Computed values

1T-PtS2 was studied in rev-vdW-DF2, where its average volume per atom equals 18.2 A^3/atom. Experiment gives PtS2 (P-3m1) a volume of 18.26 Å³/atom (diffraction).
Within r2SCAN meta-GGA, the point defect S_i in rhombohedral HfZrN2 (space group R-3m, rhombohedral) (remark: with one N atom pushed out of its site) is found to have a volume occupied by a single inserted S atom of 23.4 Å³.
Within HSE06 hybrid DFT, monoclinic NiFe8Ga7Te8O48 (space group C2, monoclinic) (remark: the magnetic order is undecided) is found to have a maximum magnetic moment on an individual atom of 4.13 Bohr magnetons, a magnetisation μ0M of 0.14 T and an energy advantage of parallel spin alignment over the best alternative arrangement of -20 meV per magnetic atom.
orthorhombic Ni2GaGe3 (space group C2221, orthorhombic) was studied in r2SCAN meta-GGA, where its shear modulus μ equals 71 GPa and its Young modulus equals 180 GPa.
The (0001) surface plane of trigonal Mg3Au2Zn (space group P-3m1, trigonal) was studied in r2SCAN meta-GGA (remark: perhaps lowered by a distortion), where its surface energy σ equals 0.88 J/m2.
cubic PdPt6Cu (space group Fm-3m, cubic) was studied in r2SCAN meta-GGA, where its mass density equals 18.82 g/cm^3, its energy relative to competing phases equals 3 meV/atom, its cohesive energy of the solid equals 5.35 eV atom⁻¹ and its density of states at the Fermi level equals 1.17 per eV per atom.
monoclinic Li24CoNb7O32 (space group Cm, monoclinic) was studied in HSEsol, where its average volume per atom equals 8.9 A^3/atom.
The (10-1) surface plane of monoclinic Cs2Gd2Sb2Se9 (space group C2/m, monoclinic) was studied in r2SCAN meta-GGA, where its Ead (intact H2, r2SCAN) equals -0.07 eV.
Within r²SCAN+rVV10, Cu2HgSnS4 (space group I-42m) is found to have a mass density of 5.67 g/cm^3, an energy relative to competing phases of 10 meV/atom, a cohesive energy of the solid of 3.48 eV atom⁻¹ and a density of states at the Fermi level of 0.00 per eV per atom. In experiments on it, the density is 5.56 g/cm³ (tetragonal).
Within r²SCAN+rVV10, monoclinic BiPd2SbS2 (space group P21, monoclinic) is found to have a bulk modulus of 98 GPa.
The (001) surface plane of tetragonal HfMoN (space group P4/nmm, tetragonal) was studied in the study of adsorption in HSE06 (starting from r²SCAN's structures), where its energy of adsorption of OH from the Heyd–Scuseria–Ernzerhof (HSE06) functional equals -0.69 eV.
Within r²SCAN+rVV10, the (001) surface of Eu2Y (space group I4/mmm) is found to have a work function of 2.81 eV.
The (0001) surface plane of hexagonal Sc5CuIn3 (space group P63/mcm, hexagonal) was studied in r²SCAN+rVV10, where its work function equals 3.40 eV.
The point defect V_Sr (q = 0) in orthorhombic Sr3OTe2 (space group Pnma, orthorhombic) (Sr-rich) was studied in r2SCAN meta-GGA, where its formation enthalpy equals 6.12 eV.
The (401) surface plane of monoclinic Fe8Co2Si (space group C2/m, monoclinic) was studied in r2SCAN meta-GGA, where its surface energy σ equals 2.43 J/m2.
Within HSE06 hybrid DFT, monoclinic ZnV2O6 (space group C2/m, monoclinic) is found to have an average volume per atom of 13.0 A^3/atom. As measured, ZnV2O6 (C2) has a volume of 11.07 Å³/atom (diffraction).
Within r2SCAN meta-GGA, orthorhombic V4CrRu (space group Cmmm, orthorhombic) is found to have an average volume per atom of 12.8 A^3/atom.
Within r2SCAN meta-GGA, rhombohedral BiGaO3 (space group R3c, rhombohedral) is found to have an average volume per atom of 12.2 A^3/atom.
orthorhombic LaMn2PN (space group Cmcm, orthorhombic) was studied in r2SCAN meta-GGA, where its shear modulus μ equals 81 GPa and its Young modulus equals 194 GPa.
orthorhombic NbGaSi (space group Cmcm, orthorhombic) was studied in r2SCAN meta-GGA, where its ΔEf equals -0.48 eV atom⁻¹.
The (10-10) surface plane of hexagonal Y2Ni12Sb7 (space group P-6, hexagonal) was studied in RPBE, where its RPBE-calculated hydrogen adsorption energy ΔE_H* equals -0.53 eV, its RPBE-calculated sulfur adsorption energy ΔE_S* equals -2.05 eV and its RPBE adsorption energy difference E_ads(H) − E_ads(S) equals 1.52 eV.
Within r²SCAN+D4, rhombohedral GaSiSe (space group R-3m, rhombohedral) is found to have a mass density of 4.21 g/cm^3 and an energy relative to competing phases of 3 meV/atom.
Within r²SCAN+U, tetragonal Sr7Cu8InO16 (space group I-4m2, tetragonal) is found to have a computed band gap of 0.00 eV.
Within r2SCAN meta-GGA, the (101) surface plane of monoclinic ZrTa3C4 (space group C2/m, monoclinic) is found to have a surface energy σ of 1.75 J/m2.